DFT results

PET-OMAD-S (machine-learned potential) gives Zn6S5Te (Cm) a wavenumber of the lowest-lying optical phonon at the Brillouin zone centre (negative if imaginary) of 44.18 cm⁻¹.

GGA-PBE predicts that an atomically thin sheet of Fe2SbCl has a near-Fermi-level density of states (DOS, window half-width ≈ 0.2 eV) of 0.477 states/eV per atom, a near-E_F spin polarization of 4.81 % and a maximum site-projected spin moment of 2.646 μ_B.

Experimentally, AuSn (P63/mmc) at ambient pressure has a volume of 22.35 Å³/atom (diffraction). GGA-PBE gives yuanjiangite (AuSn) (at 4 GPa) a cell volume per atom of 23.0 Å3/atom.

optB88-vdW gives Ta2HfNbCo6Ge2 (P3m1) a cell volume per atom of 13.3 Å3/atom.

rev-vdW-DF2 gives WMoTe4 (P-6m2) (-3% biaxial strain in the (0001) plane) a cell volume per atom of 24.5 Å3/atom.

rev-vdW-DF2 gives HfZrSe2Te2 (P-3m1) (+1.5% biaxial strain in the (0001) plane) a cell volume per atom of 28.1 Å3/atom.

GGA-PBE predicts that 2H-InCuO2 (P6_3/mmc) (at 3 GPa) has a calculated band gap of 0.35 eV.

GGA-PBEsol predicts that Cr2WMoN4 (P3m1) (-3.6% biaxial strain in the (0001) plane) (remark: doubtful) has a lattice strain Δd/d_0 of the (0001) planes of 2.035 %.

GGA-PBEsol gives Cd2InAlO5 (P6_3/mmc) an electron effective mass of 0.18 m_e.

GGA-PBEsol predicts that Si5C4Sn (R3m) (at 20 GPa) has a near-Fermi-level density of states (DOS, window half-width ≈ 0.2 eV) of 0.261 states/eV per atom.

HSEsol gives WReSe4 (P-6m2) a maximum site-projected spin moment of 0.761 μ_B.

TPSS gives antifluorite K2PtCl6 (Fm-3m) an orientationally averaged effective hole mass (harmonic average) of 2.820 m_e.

DFT-LDA predicts that NbWS3Se (P3m1) (remark: doubtful: it includes the strain energy of another functional's geometry) has a formation energy of -1.01 eV/atom.

vdW-DF-cx predicts that Co2Pd2SiGe (Pm) (on the lattice of Co2Ni2SiGe) has a near-Fermi-level density of states (DOS, window half-width ≈ 0.4 eV) of 0.623 states/eV per atom.

GGA-PBE predicts that Y3Al5N8 (Cm) has an electron effective mass of 0.29 m_e.

GGA-PBE gives AlNbO4 (Pmma) a crystal density of 3.801 g/cm3, a ⟨d_NN⟩ of 1.906 Å, an a of 7.383 Å, a unit-cell edge length b of 3.074 Å, a c-axis lattice parameter of 7.079 Å and a mean bond length between the Al site and its 7 nearest neighbours of 2.113 Å.

r²SCAN gives Pb3HgSTe3 (P3m1) (remark: doubtful) a near-Fermi-level density of states (DOS, window half-width ≈ 0.2 eV) of 0.147 states/eV per atom.

HSE06@PBE predicts that Ga4Se3S (P3m1) (+3.6% shear strain between [11-20] and [0001]) has a calculated band gap of 1.74 eV.

GGA-PBEsol gives CdMg4SSe4 (Imm2) a static dielectric constant κ of 7.7.

r²SCAN predicts that TiTaVSi6 (P2) (+2% biaxial strain in the (100) plane) (remark: doubtful) has a strain-induced change in total energy of 15.06 meV per atom.

PET-MAD-S 1.6 (machine-learned potential) predicts that NbMoN2 (P-3m1) has a formation energy of -0.83 eV/atom.

PBEsol+SOC gives Ba2SnTiO6 (Fm-3m) (at 3 GPa) a B_0 of 180 GPa.

rev-vdW-DF2 gives Ti4WC5 (R-3m) (+1% uniaxial strain along [0001]) a near-Fermi-level density of states (DOS, window half-width ≈ 0.2 eV) of 0.236 states/eV per atom.

When GaN (P63mc) is measured, the volume is 11.52 Å³/atom (diffraction). rev-vdW-DF2 predicts that zincblende gallium nitride (F-43m) has a cell volume per atom of 11.6 Å3/atom.

Experiment gives unstrained PAsO4 (Pnma) a volume of 12.71 Å³/atom (diffraction). r²SCAN+D3(BJ) predicts that PAsO4 (Pnma) (-2% biaxial strain in the (100) plane) has a cell volume per atom of 12.1 Å3/atom.

When GdPd (Cmcm) is measured, a = 3.736, b = 10.55, c = 4.548 Å (diffraction, on the paper's own axes). GGA-PBEsol predicts that GdPd (Cmcm) (-1.5% uniaxial strain along [010]) has an a of 3.743 Å, a unit-cell edge length b of 10.36 Å, a c-axis lattice parameter of 4.534 Å, a crystal density of 9.962 g/cm3, a ⟨d_NN⟩ of 2.870 Å and a shortest Gd–neighbor distance in the first coordination shell of 2.870 Å.

GGA-PBEsol predicts that indium tantalate (P-4m2) has a calculated band gap of 2.63 eV.

LDA (VWN) predicts that ScInN2 (Pm) has an electron effective mass of 0.37 m_e.

GGA-PBE gives alpha-cristobalite SiO2 (P41212) (-1.2% biaxial strain in the (001) plane) a lattice strain Δd/d_0 of the (001) planes of -0.249 %.

GGA-PBEsol predicts that LuGaO3 (P6_3cm) has a cell volume per atom of 11.8 Å3/atom.

When unstrained HfTiO4 (Pbcn) is measured, the density is 7.21 g/cm³. r²SCAN predicts that hafnium titanate (Pmmm) (-1% biaxial strain in the (001) plane) has an a of 3.067 Å, a unit-cell edge length b of 6.583 Å, a c-axis lattice parameter of 6.710 Å, a crystal density of 7.117 g/cm3, a ⟨d_NN⟩ of 1.988 Å and a shortest Ti–neighbor distance in the first coordination shell of 1.940 Å.

Experimentally, KTa0.50Nb0.50O3 (alloy) has a static permittivity of 290 (at 12.5 GHz, 350 nm film on R-plane sapphire, resonant cavity). DFT-LDA predicts that K2TaNbO6 (Fm-3m) (at 7.5 GPa) (remark: doubtful) has a static dielectric constant κ of 254.0.